formula & space group & case & experiment & theory & result \\
\hline
MgLuScIn & F4̄3m & - & - & PBEsol & density of states within about 0.2 eV of the Fermi level 0.753 states/eV per atom; mean Fermi velocity 2.997 10⁵ m/s; shear modulus (Hill average) 31.53 GPa; Young's modulus (Hill average) 81.09 GPa; elastic constant C11 75.77 GPa; elastic constant C12 56.80 GPa \\
MgAgAs & P4/nmm & using the MgAgSb cell parameters & - & LDA & density of states within about 0.2 eV of the Fermi level 0.131 states/eV per atom \\
SrMn₂P₂ & P3̄m1 & using the CaMn₂P₂ cell parameters & - & PBEsol & density of states within about 0.2 eV of the Fermi level 0.684 states/eV per atom; spin polarisation near the Fermi level 3.37 %; largest spin moment on one atom 1.550 μB \\
MAX-phase V₂CGe & - & - & - & r²SCAN & density of states within about 0.2 eV of the Fermi level 0.606 states/eV per atom \\
In₃AlN₃As & Pmm2 & - & - & r²SCAN & density of states within about 0.2 eV of the Fermi level 0.109 states/eV per atom \\
Hf₂Ti₂Ru & R3̄m & - & - & PBEsol & density of states within about 0.2 eV of the Fermi level 0.726 states/eV per atom; shear modulus (Hill average) 74.34 GPa; Young's modulus (Hill average) 190.2 GPa; elastic constant C11 241.0 GPa; elastic constant C12 101.4 GPa; elastic constant C13 88.59 GPa \\
BaIr2Ni & R3m & - & - & HSEsol & density of states within about 0.2 eV of the Fermi level 0.565 states/eV per atom; mean Fermi velocity 1.206 10⁵ m/s \\
W₂IrPt & Cmmm & - & - & LDA & density of states within about 0.2 eV of the Fermi level 0.602 states/eV per atom \\
Mn₂OsSi & Pmmm & using the Mn₂FeSi cell parameters & - & PBEsol+SOC & density of states within about 0.2 eV of the Fermi level 0.801 states/eV per atom; largest spin moment on one atom 2.224 μB; largest orbital moment on one atom, in size 0.036 μB \\
Ru₃Sb & P6₃/mmc & - & - & MS-B86bl & density of states within about 0.2 eV of the Fermi level 1.513 states/eV per atom \\
TiTaNb₂Ge₂ & P4mm & - & - & PBEsol & density of states within about 0.2 eV of the Fermi level 0.508 states/eV per atom \\
SrMgCu₂ & R3m & - & - & optB88-vdW & density of states within about 0.2 eV of the Fermi level 0.460 states/eV per atom; mean Fermi velocity 6.292 10⁵ m/s \\
Zr₄Sn₂CN & P3̄m1 & - & - & optB88-vdW & density of states within about 0.2 eV of the Fermi level 0.411 states/eV per atom \\
Ba2RuRhGe2 & P-4m2 & +1% uniaxial strain along [100] & - & HSE06 & density of states within about 0.2 eV of the Fermi level 0.706 states/eV per atom; energy relative to the unstrained cell 0.938 meV/atom; uniaxial stress, positive in tension 1.060 GPa \\
ScTiZn & P4/nmm & - & - & BEEF-vdW & density of states within about 0.2 eV of the Fermi level 0.934 states/eV per atom \\
Hf₃GaN₂ & Immm & - & - & HISS+SOC & density of states within about 0.2 eV of the Fermi level 0.208 states/eV per atom \\
rhombohedral Bi & R-3m & +0.8% biaxial strain in the (11-20) plane & - & HSE12 & density of states within about 0.2 eV of the Fermi level 0.038 states/eV per atom \\
Mg₂YAs₂ & P3̄m1 & - & - & PBEsol & density of states within about 0.2 eV of the Fermi level 0.337 states/eV per atom; shear modulus (Hill average) 38.82 GPa; Young's modulus (Hill average) 98.09 GPa; elastic constant C11 112.3 GPa; elastic constant C12 49.39 GPa; elastic constant C13 47.21 GPa \\
Al₂In₂N₂PAs & Pmm2 & +2% (100) biaxial strain, out-of-plane dimension fixed & - & LDA & density of states within about 0.2 eV of the Fermi level 0.168 states/eV per atom \\
Sc4Sb3S & Cmmm & on the lattice of Sc4As3S & - & PBEsol & density of states within about 0.2 eV of the Fermi level 0.328 states/eV per atom \\
MoCu4Al3 & P4/mmm & on the lattice of MoRu4Al3 & - & PBEsol+SOC & density of states within about 0.2 eV of the Fermi level 0.641 states/eV per atom; largest spin moment on one atom 0.391 μB; largest orbital moment on one atom, in size 0.028 μB \\
ZrSn₂ & Cmcm & - & - & LDA & density of states within about 0.2 eV of the Fermi level 0.365 states/eV per atom \\
Mo2Ru3Ni & P3m1 & - & - & r2SCAN+rVV10 & density of states within about 0.2 eV of the Fermi level 1.008 states/eV per atom \\
IrRh2Pt & I4/mmm & - & - & r²SCAN & density of states within about 0.2 eV of the Fermi level 1.129 states/eV per atom; mean Fermi velocity 4.667 10⁵ m/s; Drude plasma energy (mean over directions) 7.834 eV; Drude plasma energy (in the basal plane) 8.351 eV; Drude plasma energy (along c) 6.682 eV; resistivity times mean free path, ρλ (mean over directions) 4.646 10⁻¹⁶ Ω m² \\
Ti₃Cu₄ & I4/mmm & - & ordered moment = 0.17 μB (single crystal, for Ti, 5 K, single-crystal neutron diffraction) & r²SCAN & density of states within about 0.2 eV of the Fermi level 0.399 states/eV per atom; spin polarisation near the Fermi level -5.53 %; largest spin moment on one atom 0.388 μB \\
Ag₂Cu₃Al₃ & R32 & using the Ag₂Zn₃Al₃ cell parameters & - & r²SCAN & density of states within about 0.2 eV of the Fermi level 0.308 states/eV per atom \\
CaLa2InS & P4/mmm & - & - & PBEsol & density of states within about 0.2 eV of the Fermi level 0.595 states/eV per atom; shear modulus (Hill average) 28.36 GPa; Young's modulus (Hill average) 71.82 GPa; elastic constant C11 141.1 GPa; elastic constant C12 9.27 GPa; elastic constant C13 14.18 GPa \\
ordered W₀.₅Mo₁.₅Ta & Cmm2 & - & - & HSE06 & density of states within about 0.2 eV of the Fermi level 0.451 states/eV per atom; shear modulus (Hill average) 101.3 GPa; Young's modulus (Hill average) 269.3 GPa; Poisson's ratio (Hill average) 0.329; longitudinal speed of sound in a polycrystal 5.297 km/s; transverse speed of sound in a polycrystal 2.673 km/s \\
CaCd₂As₂ & I4/mmm & using the CaAg₂As₂ cell parameters & - & r2SCAN+SOC & density of states within about 0.2 eV of the Fermi level 0.201 states/eV per atom \\
BaPdGe3 & I4mm & -1% uniaxial strain along [110] & - & LDA & density of states within about 0.2 eV of the Fermi level 0.367 states/eV per atom; energy relative to the unstrained cell 0.683 meV/atom; uniaxial stress, positive in tension -1.022 GPa \\
AgCuO2 & Pmmm & - & - & rSCAN & density of states within about 0.2 eV of the Fermi level 0.490 states/eV per atom; mean Fermi velocity 3.302 10⁵ m/s \\
Ti₂NiAu & P4mm & (100) biaxial strain, ε = -1.2% & - & LDA & density of states within about 0.2 eV of the Fermi level 0.730 states/eV per atom; mean Fermi velocity 2.990 10⁵ m/s; energy relative to the unstrained cell 2.450 meV/atom; mean in-plane stress, positive in tension -2.385 GPa \\